Mg-Pd-Au compound Mg3PdAu8 [No. 115] / EAM (force field) (remark: without LO-TO splitting) / highest phonon wavenumber at q = 0 (without LO–TO splitting): 221 cm⁻¹
Al2AsSb [Cm], Cm order with 50% unlike pairs / DFT (PBEsol) / harmonic mean of the directional hole effective masses: 0.190 m_0 / configurational energy relative to the ordered Cm structure containing 44% unlike pairs: 4.124 meV atom⁻¹
rock-salt NaBr [Fm-3m] / MACE-MPA-0 (machine-learned potential) / atomic volume: 27.6 Å³/atom; vs experiment: volume 26.64 Å³/atom (diffraction)
HfS2 (hafnium disulphide) [No. 14] / PET-MAD-S 1.6 (machine-learned potential) / atomic volume: 20.3 Å³/atom
CsGaMnO4 [Imm2] / PBE+U / a-axis length: 5.692 Å / unit cell dimension b: 9.284 Å / c: 10.22 Å
ZrTiO4 [P21/m] / DFT (PBE) / theoretical Eg (direct): 2.830 eV; vs experiment: ZrTiO4 (alloy, Pbcn): band gap 3.65 eV (diffuse reflectance at room temperature)
CoAgCu [Imm2], at 1.5 GPa / MACE-MPA-0 (machine-learned potential) / atomic volume: 13.6 Å³/atom
AlN (aluminum nitride) / DFT (PBE) / electron effective mass: 0.29 m_0
MgZnF4 [I41/amd], at 7.5 GPa / HSE06@PBE / theoretical Eg (direct): 6.944 eV
zirconium titanium oxide ZrTi3O8 [No. 21], shear strain of +3.6% between the [100] and [010] directions / GFN1-xTB (tight binding) (remark: doubtful: the cells may differ in a second way, such as a distortion that only some of them made, so their differences needn't come from the stated change) / harmonic mean of the directional hole effective masses: 3.645 m_0 / elastic strain energy: -0.063 meV atom⁻¹ / τ_shear: 0.905 GPa
SnGe2STe2 [No. 8] / DFT (PBE) / electron effective mass: 0.23 m_0
Pt10HgPbSi2 [Pmmm], -1% biaxial strain in the (100) plane / DFT-LDA / DOS within ~0.4 eV of EF: 0.439 states/eV per atom
cubic PbTiO3 [Pm-3m] / r2SCAN+rVV10 / compression modulus: 198 GPa; vs experiment: PbTiO3 (tetragonal perovskite, P4mm): bulk modulus 88 GPa (single crystal, Brillouin light scattering)
cubic LAO, +1.2% isotropic strain within the (111) plane / rSCAN / harmonic mean of the directional hole effective masses: 0.925 m_0
PbSnPSb [No. 160] / AM05+SOC / DOS within ~0.2 eV of EF: 0.431 states/eV per atom / average Fermi velocity: 6.941 10⁵ m/s
BaIn4Sn3 [P4/mmm] / DFT (PBE) / density: 6.090 g/cm^3 / avg. NN distance rNN: 3.181 Å / a-axis length: 4.851 Å / c: 11.04 Å / average distance from the Sn site to its first coordination shell: 3.143 Å
hafnium vanadium aluminum silicide Hf3VAlSi3 [No. 6], [010] axis strained by +3.6%, remaining dimensions unchanged / DFT (PBEsol) / DOS within ~0.2 eV of EF: 0.358 states/eV per atom / elastic strain energy: 15.58 meV atom⁻¹ / applied uniaxial stress (σ > 0 for tension): 8.302 GPa
HgZnSTe [No. 25], +0.8% isotropic strain within the (001) plane / Stillinger-Weber (force field) / elastic strain energy: 0.744 meV atom⁻¹ / mean biaxial stress (tension positive): 0.575 GPa
CdHgS2 [R3m] / PBE+D3(BJ) / theoretical bandgap: 0.19 eV
SnGeSi2O8 [Immm], +3% shear strain between [001] and [100] / DFT (PBE) / electron effective mass: 0.27 m_0
barium calcium titanium oxide BaCaTi2O6 [No. 38] / rigid-ion Morse (force field) (remark: doubtful) / atomic volume: 12.1 Å³/atom
yttrium scandium indium nitride YSc2InN4 [No. 10] / r2SCAN+D3(BJ) / electron effective mass: 0.33 m_0
Janus SnSSe [P3m1] / optB88-vdW / theoretical bandgap: 0.56 eV; vs experiment: SnSSe (alloy, P-3m1): band gap 1.59 eV (nanostructure, diffuse reflectance)
RhCo [P-6m2], +1% biaxial strain in the (0001) plane / PET-OMat-S (machine-learned potential) / elastic strain energy: 2.683 meV atom⁻¹ / mean biaxial stress (tension positive): 3.287 GPa